DFT results

At the HSE level, Ge_V in Mg3V2O8 (magnesium orthovanadate) (No. 64) (1 in 4) shows a calculated width of the largest electronic gap close to EF of 3.600 eV, a calculated occupied-unoccupied gap of 0.228 eV, a total magnetic moment per cell of 1 Bohr magnetons and a largest single-site spin moment (m_max) of 0.359 Bohr magnetons. In the lab, undoped Mg3V2O8 (Cmce) shows an optical gap of 3.85 eV (fundamental absorption boundary, optical absorption).
At the B1WC level, Hf_Ta (site 2 of 2) in triclinic bismuth tantalate (1 in 4) shows a calculated width of the largest electronic gap close to EF of 2.845 eV and a calculated occupied-unoccupied gap of 0.000 eV. In experiments on undoped BiTaO4 (P-1), the band gap is 3.06 eV (powder, UV-vis diffuse reflectance).
At the HSE level, Ga_C in Cs2MgFeC6N6 (No. 225) (1 in 12) shows a calculated width of the largest electronic gap close to EF of 2.430 eV, a calculated occupied-unoccupied gap of 2.066 eV, a total magnetic moment per cell of 1 Bohr magnetons and a largest single-site spin moment (m_max) of 0.620 Bohr magnetons.
According to HSEsol, neutral Va_Br (next to 3 V) in V2MnBr6 (No. 12) (27-atom cell) (remark: not the ground state) has a calculated width of the largest electronic gap close to EF of 2.139 eV, a calculated occupied-unoccupied gap of 2.139 eV, a total magnetic moment per cell of 34 Bohr magnetons and a largest single-site spin moment (m_max) of 4.665 Bohr magnetons.
According to HSE, neutral H_i in post-perovskite sodium zinc fluoride (No. 63) (30-atom cell) has a calculated width of the largest electronic gap close to EF of 6.024 eV and a calculated occupied-unoccupied gap of 0.000 eV.
At the GGA-PBEsol level, Cs4Cu2SbBi (Amm2) shows a calculated width of the largest electronic gap close to EF of 1.047 eV and a calculated occupied-unoccupied gap of 1.047 eV.
According to M06-SX, In_Al (9-fold site) in RuAl3 (No. 136) (1 in 24) has a calculated width of the largest electronic gap close to EF of 0.556 eV and a calculated occupied-unoccupied gap of 0.556 eV.
According to HSE, neutral Hg_Te (next to 2 Cd and 2 Hg) in BeCd2HgTe4 (No. 25) (32-atom cell) has a calculated width of the largest electronic gap close to EF of 1.129 eV and a calculated occupied-unoccupied gap of 1.129 eV.